First-principles data

According to MACE-MPA-0 (machine-learned potential), Ni₃Bi (No. 69) has a highest zone-centre vibration of the computed cell of 195.7 cm⁻¹. At the PET-OMat-S (machine-learned potential) level, Ta₂PtPd (No. 65) (+1.5% biaxial strain in the (001) plane) shows an energy relative to the unstrained cell of 11.30 meV/atom and a mean in-plane stress, positive in tension of 7.173 GPa. According to GGA-PBEsol, KHI₂ (No. 140) (+3% biaxial strain in the (001) plane, other dimensions held) has a static dielectric constant of 11. At the r2SCAN+D3(BJ) level, RbLiCl₂ (No. 129) (+2.4% uniaxial strain along [001]) shows an energy relative to the unstrained cell of 1.904 meV/atom and a uniaxial stress, positive in tension of 0.969 GPa. At the GGA-PBEsol level, LiNbTe₂ (No. 194) shows a lowest optical phonon at the zone centre (negative if imaginary) of 36.27 cm⁻¹. At the PET-OMat-S (machine-learned potential) level, Al₄P₂AsSb (No. 156) shows a bulk modulus of 66 GPa. At the HSE level, CaAl₂Se₄ (No. 66) shows a lattice constant a of 6.222 Å, a lattice constant b of 10.69 Å, a lattice constant c of 10.69 Å, a density of 3.832 g/cm³ and a mean distance to the nearest neighbour of 2.498 Å. Experimentally, it has a = 6.33 Å (crystal structure determination, on the paper's own axes). According to GGA-PBEsol, WTi₅C₆ (No. 187) has a volume of 10 Å³/atom.